Computed values

## C14 Be2Cr
DFT-PBE results
remark: doubtful
cell volume per atom: 8.8 Å^3/atom

## ScTe2Tl (space group R-3m)
DFT-PBE results
cell volume per atom: 32.2 Å^3/atom

## AlB2-type VB2 (space group P6/mmm)
DFT-r2SCAN results
cell volume per atom: 7.8 Å^3/atom
measured: volume = 7.93 Å³/atom (295 K, diffraction)

## pyrite-type nickel diarsenide
PET-OMat-S (machine-learned potential) results
cell volume per atom: 16.2 Å^3/atom
measured: volume = 16.01 Å³/atom (diffraction)

## cubic perovskite lead hafnate, relaxed from Pm-3m
DFT-PBEsol results
cell volume per atom: 13.9 Å^3/atom
measured: PbHfO3 (Pbam): volume = 14.10 Å³/atom (100 K, diffraction)

## ordered W0.75Mo0.25O3 (space group Pmm2), ε_[001] = -1.5%, uniaxial
PET-OMat-S (machine-learned potential) results
cell volume per atom: 14.2 Å^3/atom

## B2InN3 (space group Fmm2)
rVV10 results
cell volume per atom: 11.3 Å^3/atom

## ordered PbTi0.5Hf0.5O3 (space group Amm2)
DFT-PBE results
cell volume per atom: 13.9 Å^3/atom

## In2GaAlSb4 (space group P3m1)
DFT-PBE results
cell volume per atom: 33.2 Å^3/atom

## ordered W0.25Mo0.75SeTe (space group Pm)
rev-vdW-DF2 results
cell volume per atom: 23.0 Å^3/atom

## HfO4W (space group Cmmm), (001) biaxial strain, ε = +1.2%
MACE-MPA-0 (machine-learned potential) results
remark: doubtful: it relaxed to a cell whose proportions differ from the given one's by over 8%
cell volume per atom: 12.9 Å^3/atom

## PbSnSTe (space group R3m)
DFT-PBE results
cell volume per atom: 29.9 Å^3/atom

## Co5Cu (space group P-3m1), -1.6% biaxial strain in the (0001) plane
DFT-PBE results
cell volume per atom: 10.8 Å^3/atom

## Ru2NbCN2 (space group Pm)
MACE-MPA-0 (machine-learned potential) results
cell volume per atom: 10.9 Å^3/atom

## NTa4 (space group Pm-3m)
SevenNet-0 (machine-learned potential) results
cell volume per atom: 16.1 Å^3/atom

## ordered Ta0.5Nb0.5As0.5P0.5 (space group Imm2), (100) biaxial strain, ε = -2.4%
PET-MAD-S 1.6 (machine-learned potential) results
cell volume per atom: 16.2 Å^3/atom

## cubic PbTiO3 (space group Pm-3m), at 2.5 GPa
CHGNet 0.3.0 (machine-learned potential) results
cell volume per atom: 12.4 Å^3/atom
measured: PbTiO3 (P4mm) at ambient pressure: volume = 12.63 Å³/atom (diffraction)

## WC (tungsten carbide) (space group P6_3/mmc), under 10 GPa
CHGNet 0.3.0 (machine-learned potential) results
cell volume per atom: 10.4 Å^3/atom
measured: WC (P-6m2) at ambient pressure: volume = 10.32 Å³/atom (diffraction)

## GeLi2S6W (space group R3)
DFT-PBEsol results
cell volume per atom: 18.8 Å^3/atom

## ClPZn2 (space group P3m1)
DFT-r2SCAN results
cell volume per atom: 22.5 Å^3/atom

## AgAuCl6CsK (space group F-43m)
DFT-r2SCAN results
cell volume per atom: 26.6 Å^3/atom

## NiO5Sn2 (space group Cmcm)
PBE+U results
cell volume per atom: 13.4 Å^3/atom

## ordered AlP0.25As0.75 (space group Pmm2)
DFT-PBEsol results
cell volume per atom: 22.3 Å^3/atom

## rutile TiO2 (space group P42/mnm)
DFT-PBE results
cell volume per atom: 10.7 Å^3/atom
measured: volume = 10.41 Å³/atom (diffraction)

## ordered Ta0.5Nb0.5N (space group Pm), ε_[100] = -1%, uniaxial
DFT-PBEsol results
cell volume per atom: 11.2 Å^3/atom

## Al8Co3Ir5 (space group Amm2), (100) biaxial strain, ε = +1%
DFT (LDA) results
cell volume per atom: 12.6 Å^3/atom

## TiF2Br2 (space group Cmmm), +1.6% biaxial strain in the (010) plane
MACE-MPA-0+D3(BJ) (machine-learned potential) results
cell volume per atom: 26.0 Å^3/atom

## Ag3BiO3 (space group R3c)
MACE-MPA-0 (machine-learned potential) results
cell volume per atom: 18.2 Å^3/atom
measured: Ag3BiO3 (I41): volume = 15.83 Å³/atom (diffraction)

## α-ThSi2-type lanthanum disilicide
DFT-PBE results
cell volume per atom: 21.8 Å^3/atom

## moissanite-6H (silicon carbide), starting from P63mc structure 2
PBE+D3(BJ) results
cell volume per atom: 10.3 Å^3/atom
measured: volume = 10.36 Å³/atom (6-layer polytype, diffraction)

## ordered HfGe0.5Si0.5O4 (space group I-4), (110) biaxial strain, ε = -1.5%
MACE-MPA-0 (machine-learned potential) results
cell volume per atom: 10.1 Å^3/atom

## Hg2MnSn2 (space group Fmmm)
vdW-DF-C09 results
cell volume per atom: 22.2 Å^3/atom